First-principles data

| formula | symmetry | theory | remark | result | lab value |
|---|---|---|---|---|---|
| Na2Mn3S4 | Ibam | r²SCAN+rVV10 | - | largest atomic moment 3.98 μB; magnetisation 0.00 T; lead of parallel spins over the best other order -315 meV per magnetic atom | - |
| Li3Fe2O5 | C2/m | r²SCAN+U | - | largest atomic moment 3.84 μB; magnetisation 0.00 T; lead of parallel spins over the best other order -24.7 meV per magnetic atom | - |
| EuPtGe | P213 | r2SCAN meta-GGA | - | largest atomic moment 6.82 μB; magnetisation 1.16 T; size of the spin polarisation at Fermi level 63 %; lead of parallel spins over the best other order 1 meV per magnetic atom | - |
| GdPtCu2Zn2 | C2221 | r²SCAN+rVV10 | - | largest atomic moment 7.04 μB; magnetisation 0.00 T; size of the spin polarisation at Fermi level 0.0 %; lead of parallel spins over the best other order -8 meV per magnetic atom | - |
| CsFeI4 | Pnma | r²SCAN+U+rVV10 | - | largest atomic moment 3.82 μB; magnetisation 0.00 T; lead of parallel spins over the best other order -20 meV per magnetic atom | - |
| Mn2TaMoO6 | P21/c | r²SCAN+U | - | largest atomic moment 4.18 μB; magnetisation 0.72 T; lead of parallel spins over the best other order -56 meV per magnetic atom | - |
| FeCoOsGe | F-43m | r2SCAN meta-GGA | - | largest atomic moment 3.11 μB; magnetisation 1.14 T; size of the spin polarisation at Fermi level 100 %; lead of parallel spins over the best other order 166.1 meV per magnetic atom | - |
| MnAu | P4/mmm | DFT (PBE) | - | largest atomic moment 3.92 μB; magnetisation 0.00 T; size of the spin polarisation at Fermi level 0.0 %; lead of parallel spins over the best other order -123.1 meV per magnetic atom | ordered moment = 4.2 μB (body-centred tetragonal, c/a < 1, for Mn) |
| ZrTiCu2 | P3m1 | r2SCAN meta-GGA | - | largest atomic moment 1.25 μB; magnetisation 0.00 T; size of the spin polarisation at Fermi level 0.0 %; lead of parallel spins over the best other order -14 meV per magnetic atom | - |
| CdMn4O5 | I4/m | r²SCAN+U | - | largest atomic moment 4.22 μB; magnetisation 0.00 T; lead of parallel spins over the best other order -46 meV per magnetic atom | - |
| BaFeAlH6 | P312 | r2SCAN meta-GGA | - | largest atomic moment 0.52 μB; magnetisation 0.00 T; size of the spin polarisation at Fermi level 0.0 %; lead of parallel spins over the best other order -7 meV per magnetic atom | - |
| ReMnRu | Amm2 | r2SCAN meta-GGA | - | largest atomic moment 3.27 μB; magnetisation 0.00 T; size of the spin polarisation at Fermi level 0.0 %; lead of parallel spins over the best other order -283.7 meV per magnetic atom | - |
| CaUF6 | P-6m2 | r2SCAN meta-GGA | the magnetic order is undecided | largest atomic moment 1.65 μB; magnetisation 0.23 T; lead of parallel spins over the best other order 0.0 meV per magnetic atom | - |
| Co3PdN | Pm-3m | r2SCAN meta-GGA | - | largest atomic moment 1.74 μB; magnetisation 1.21 T; size of the spin polarisation at Fermi level 82 %; lead of parallel spins over the best other order 91 meV per magnetic atom | Co3PdN (Pm-3m): ordered moment = 1.2 μB (film, for Co, magnetometry) |
| Li5MnO6 | P-3 | r²SCAN+U | - | largest atomic moment 2.64 μB; magnetisation 0.00 T; lead of parallel spins over the best other order -22 meV per magnetic atom | - |
| Ti2ReFe | Fm-3m | DFT (PBE) | - | largest atomic moment 0.58 μB; magnetisation 0.08 T; size of the spin polarisation at Fermi level 23 %; lead of parallel spins over the best other order 17 meV per magnetic atom | - |
| Rb2FeGaO4 | Pc | r²SCAN+U | - | largest atomic moment 3.77 μB; magnetisation 0.00 T; lead of parallel spins over the best other order -10 meV per magnetic atom | - |
| Sr2Ni2O3F2 | Fmmm | r2SCAN meta-GGA | - | largest atomic moment 1.34 μB; magnetisation 0.00 T; lead of parallel spins over the best other order -240 meV per magnetic atom | - |
| Gd2Os3Ir | P63/mmc | r2SCAN meta-GGA | - | largest atomic moment 7.10 μB; magnetisation 1.46 T; size of the spin polarisation at Fermi level 22 %; lead of parallel spins over the best other order 16 meV per magnetic atom | - |
| Gd2Rh6B | Fm-3m | r2SCAN meta-GGA | - | largest atomic moment 7.02 μB; magnetisation 1.20 T; size of the spin polarisation at Fermi level 7 %; lead of parallel spins over the best other order 1 meV per magnetic atom | - |
| LiMn5O6 | P-1 | r²SCAN+U | - | largest atomic moment 4.11 μB; magnetisation 0.00 T; size of the spin polarisation at Fermi level 0.0 %; lead of parallel spins over the best other order -41 meV per magnetic atom | - |
| Ni(OH)2 | Pmn21 | r²SCAN+U+rVV10 | - | largest atomic moment 1.69 μB; magnetisation 0.00 T; lead of parallel spins over the best other order -26 meV per magnetic atom | Ni(OH)2 (beta, brucite type, P-3m1): ordered moment = 2 μB (powder, for Ni, neutron diffraction) |
| Ag2MnTe2 | Ibam | r²SCAN+rVV10 | - | largest atomic moment 3.98 μB; magnetisation 0.00 T; size of the spin polarisation at Fermi level 0.0 %; lead of parallel spins over the best other order -266 meV per magnetic atom | - |
| Zr3MnN | Pm-3m | r2SCAN meta-GGA | - | largest atomic moment 4.15 μB; magnetisation 0.44 T; size of the spin polarisation at Fermi level 42 %; lead of parallel spins over the best other order 14 meV per magnetic atom | - |